Computed values

Crystal & Symmetry & System & Method & Volume [Å³/atom] & lab value \\
\hline
tetragonal ordered PbS$_{0.2}$Te$_{0.8}$ & I4/mmm, tetragonal & at 1.5 GPa & GGA-PBE & 32.7 & - \\
tetragonal Nb$_5$Ge$_3$ & - & +1% biaxial strain in the (001) plane & GGA-PBE & 17.2 & - \\
rock-salt KCl & Fm-3m & - & MACE-MPA-0 (machine-learned potential) & 32.7 & volume = 31.08 Å³/atom (298 K, diffraction) \\
orthorhombic ordered Zr$_{0.5}$Ti$_{0.5}$O$_2$ & Pmn2$_1$, orthorhombic & +3% uniaxial strain along [100] & GGA-PBE & 19.5 & - \\
cubic La$_2$CuZrS$_6$ & Fm$\bar{3}$m, cubic & - & GGA-PBEsol & 21.1 & - \\
hcp Cu & P63/mmc & - & GGA-PBEsol & 11.3 & Cu (Fm-3m): volume = 11.81 Å³/atom (diffraction) \\
hexagonal PbTaTe$_3$ & P6$_3$/mmc, hexagonal & - & PET-OMat-S (machine-learned potential) & 30.4 & - \\
VAl5 & R-3c & +1% biaxial strain in the (0001) plane & GGA-PBE & 15.6 & - \\
tetragonal PbS$_2$ & I4/mcm, tetragonal & -1% biaxial strain in the (100) plane & r²SCAN & 23.6 & - \\
orthorhombic ordered Zr$_{0.25}$Hf$_{0.75}$Si & Pmmm, orthorhombic & - & PET-MAD-S 1.6 (machine-learned potential) & 17.8 & - \\
tetragonal Sr$_2$ZrNbO$_6$ & P4/mmm, tetragonal & - & GGA-PBEsol & 13.5 & - \\
monoclinic ZrNbRu$_2$Si$_2$ & Pm, monoclinic & at 6 GPa & r²SCAN & 14.9 & - \\